DFT results

formula, space group, system, method, remark, cell volume per atom [Å³ per atom], experiment
beta-bismuth(I) iodide, -, "(100) biaxial strain, ε = +1%", optB88-vdW, -, 41.8, unstrained BiI (C2/m): volume = 39.78 Å³/atom (diffraction)
lithium niobate-type zinc metagermanate, -, "(10-10) biaxial strain, ε = +1%", rigid-ion Morse (force field), -, 9.6, -
hexagonal NbWS4, "P-6m2, hexagonal", "(0001) biaxial strain, ε = -0.8%", vdW-DF-C09, -, 17.7, -
trigonal Ta6CN2, "P312, trigonal", -, PET-OMAD-S (machine-learned potential), -, 13.2, -
Hf4Ge3Sn, R3m, -, PET-MAD-S 1.6 (machine-learned potential), doubtful: it relaxed to a cell whose proportions differ from the given one's by over 8%, 20.8, -
orthorhombic Ca2ScNbO6, "Pmm2, orthorhombic", -, PBEsol, -, 13.1, -
GeSi6C, Pm, +0.8% uniaxial strain along [010], MACE-MPA-0 (machine-learned potential), -, 18.0, -
hexagonal lanthanum(III) bromide, -, "(0001) biaxial strain, ε = -2.4%", PBEsol, -, 29.5, unstrained LaBr3 (P63/m): volume = 30.98 Å³/atom (diffraction)
monoclinic HfSnSe4, "P2/m, monoclinic", -, PBE+D3(BJ), -, 25.2, -
trigonal MoVC, "P3m1, trigonal", -, LDA, -, 11.3, -
Pd3Sn2Sb2, Cm, -, PET-OMat-S (machine-learned potential), -, 21.5, -
triclinic TiGeSi2N4O2, "P1, triclinic", uniaxial [010] strain of -1%, PBEsol, -, 13.5, -
tetragonal lanthanum scandium oxide, "I4/mcm, tetragonal", -, PBE, -, 13.4, LaScO3 (Pnma): volume = 13.31 Å³/atom (diffraction)
orthorhombic Nb2TiVO8, "Pmmm, orthorhombic", -, PET-OMat-S (machine-learned potential), -, 11.6, -
orthorhombic AgInAsCl, "I2_12_12_1, orthorhombic", "(001) biaxial strain, ε = -2%", optB88-vdW, -, 28.4, -
orthorhombic Hf3SiO8, "Immm, orthorhombic", uniaxial [010] strain of -1.6%, PBEsol, -, 11.0, -
MgZn4S4Se, R3m, -, PET-OMat-S (machine-learned potential), -, 21.4, -
orthorhombic manganese(II) orthovanadate, -, -, PBE+U, -, 12.5, volume = 11.99 Å³/atom (diffraction)
trigonal ordered Si0.5Ge0.25Sn0.25, "P3m1, trigonal", uniaxial [11-20] strain of +1.6%, PBE, -, 25.2, -
cubic KLiWCl6, "F-43m, cubic", -, PBEsol, -, 24.1, -
Mg2CdZn3O6, Cm, -, r²SCAN, -, 12.5, -
monoclinic chromium difluoride, "P2_1/c, monoclinic", -, SevenNet-0+D3(BJ) (machine-learned potential), doubtful: it relaxed to a cell whose proportions differ from the given one's by over 8%, 12.9, volume = 12.96 Å³/atom (diffraction)
B2 TiRu, "Pm-3m, cubic", -, MACE-MPA-0 (machine-learned potential), -, 14.6, volume = 14.47 Å³/atom (diffraction)
monoclinic ZrGeSi2O8, "C2/m, monoclinic", at 2 gigapascals, r²SCAN, -, 9.3, -